Computed values

r2SCAN predicts that V2BiSbO8 (space group C2, No. 5) has an atomic volume of 16 Å³ per atom.
derived from displacements and Berry phases for the dielectric response (r²SCAN+U) predicts that nickel tungstate (NiWO4) (space group P2/c, No. 13) has a mean polar phonon frequency of 304 cm^-1.
r2SCAN predicts that MnSiB (space group I4mm, No. 107) has a net magnetic moment μ of 0.0 μB per atom.
HSE06 gives CdAg2GeTe2Se2 (space group C2, No. 5) a HSE06 Fermi surface complexity factor for electrons of 0.9, a HSE06 electron effective mass along the lightest direction of 0.10 m_e, a HSE06 electron effective mass along the heaviest direction of 0.12 m_e, a minimum vertical separation between the two lowest conduction bands near the CBM (HSE06) of 1.71 eV, an assured HSE06 conduction-band complexity factor of 0.9 and an assured HSE06 electron DOS effective mass of 0.10 m_e.
TASK gives CuPN2 (space group I-42d, No. 122) an excess of the minimum direct energy gap over Eg (DFT, TASK functional) of 0.23 eV.
r2SCAN predicts that Al2In2ZnHg3Cs4Te12 (space group C2, No. 5) has a LTC in the direction of easiest heat flow at room temperature from the phonon Boltzmann equation at the r2SCAN level of 0.29 W/(m K).
r2SCAN predicts that the (016) surface plane of scandium tungsten boride ScWB4 (space group P2/m, No. 10) has a work function φ of 4.5 eV.
r²SCAN+rVV10 gives the Ag-Sn compound Ag4Sn (space group P2_1/m, No. 11) a formation energy per atom of 0.0 eV atom⁻¹.
r2SCAN predicts that jacutingaite-type Pd2HgSe3 has a bulk elastic modulus of 58 GPa.
HSE06 with spin-orbit coupling gives Bi2Sb2C3H6Te5Cl2 (space group P1, No. 1) a HSE06 Rashba fraction of the VBM spin texture of 99 %.
HSE06 predicts that the zirconium tin telluride ZrSnTe3 (space group R-3, No. 148) has a net magnetic moment μ of 0.0 μB per atom.
r2SCAN gives the Ir-Pt compound IrPt (space group R-3m, No. 166) a modulus of rigidity (G) of 121 GPa and an E-modulus of 323 GPa.
r2SCAN predicts that the (110) surface plane of magnesium gallium aluminum oxide Mg2GaAlO5 (space group Ima2, No. 46) (remark: perhaps lowered by a distortion) has a surface energy σ of 1.6 J/m².
r2SCAN predicts that LaSi2 (space group P42/mmc) has a net magnetic moment μ of 0.0 μB per atom.
r²SCAN+rVV10 gives the lithium bismuth selenide LiBiSe2 (space group Fd-3m, No. 227) a net magnetic moment μ of 0.0 μB per atom.
linear response in r²SCAN predicts that the Ti-Mo-Zn compound Ti2MoZn (space group Fm-3m, No. 225) (spin-orbit: if heavy) has an electron-phonon coupling constant of 0.78.
r2SCAN gives the molybdenum technetium silicide Mo2TcSi (space group P4_2/mmc, No. 131) a modulus of rigidity (G) of 128 GPa and an E-modulus of 332 GPa.
HSE06 gives VScKO4F (space group Pna2_1, No. 33) a calculated band gap Eg of 5.1 eV.
derived from HSE06, and from the Bethe-Salpeter equation (on r²SCAN's bands, from G0W0's gap), with any spin-orbit correction gives BiHfTi2O8 (space group P-42m) (gap: G0W0) an excitation energy of the lowest optically active exciton, including any spin-orbit correction of 1.16 eV.
HSE06 gives the beryllium arsenide BeAs (space group I4/mmm, No. 139) a calculated band gap Eg of 0.0 eV.
r2SCAN gives the (110) surface plane of Ni-Cd compound NiCd (space group P4/mmm, No. 123) (spin-restricted) a surface energy σ of 1.3 J/m².
r²SCAN+rVV10 predicts that the yttrium tin telluride Y2SnTe4 (space group P4/mmm, No. 123) has an atomic volume of 34 Å³ per atom.
HSE06+D3 predicts that titanium tellurite (TiTe3O8) (space group Ia-3, No. 206) has an atomic volume of 13 Å³ per atom. When TiTe3O8 (Ia-3) is measured, the volume is 13.73 Å³/atom (diffraction).
r²SCAN+rVV10, harmonic gives the Sc-Mg-Al compound ScMgAl2 (space group P4/mmm, No. 123) a lowest optical phonon frequency ω_opt(Γ) in r2SCAN (< 0 if imaginary) of 208 cm^-1, a highest optical phonon frequency at the Gamma point calculated with r2SCAN without LO/TO splitting of 319 cm^-1, a lowest cell-doubling phonon frequency (r2SCAN, negative if imaginary) of 100 cm^-1, a r²SCAN minimum phonon frequency (negative if imaginary, otherwise set to 0) of 0 cm^-1, a maximum phonon frequency (r2SCAN) of 340 cm^-1 and a r2SCAN phonon frequency averaged over all modes of 231 cm^-1.
r2SCAN predicts that the ruthenium osmium silicide RuOs3Si4 (space group Im-3m, No. 229) has a resistivity ρ at 300 K of 5 μΩ-cm.
HSE06 with independent particles gives Nb3O7F (space group Pmmn) (wavelength: 193) a HSE06 absorption coefficient at 193 nm of 69.71 per μm, an independent-particle optical dielectric constant from the HSE06 band structure of 4.41 and an Abbe number νd calculated with HSE06 bands of 29.9.
r²SCAN with the gap of HSE06, with independent particles gives the Sc-Mg-Rh-Sn compound ScMgRhSn (space group F-43m, No. 216) a k_film(365 nm) of 2.43 and a n_film(365 nm) of 4.09.
r²SCAN+rVV10 gives SbAsO3 (space group P2_1/c, No. 14) a bulk elastic modulus of 19 GPa.
Boltzmann equation in r²SCAN predicts that Zr2PdPtSn2 (space group P-4m2) (temperature: 300) has an avg. lattice thermal conductivity (LTC) at room temperature with the r2SCAN meta-GGA of 12.7 W/(m K), a lattice thermal conductivity along the least conductive direction at room temperature (BTE, r2SCAN) of 11.88 W/(m K), a ratio of largest to smallest principal lattice thermal conductivity at room temperature from the phonon Boltzmann equation at the r²SCAN level of 1.10, a mean relative spectral width of the phonon modes at room temperature from Boltzmann transport theory at the r²SCAN level of 0.38 % and an off-diagonal share of the lattice thermal conductivity at room temperature from r2SCAN Boltzmann transport of 0.42 %.
r2SCAN gives AcHO (space group R-3m, No. 166) a bulk elastic modulus of 78 GPa.
HSE06 gives the sodium vanadium tungsten sulfide NaVW2S6 (space group P6_3/mcm, No. 193) a calculated band gap Eg of 1.7 eV.
r²SCANh predicts that Ba3Ti3O12B2 (space group P31m, No. 157) has a calculated band gap Eg of 3.9 eV.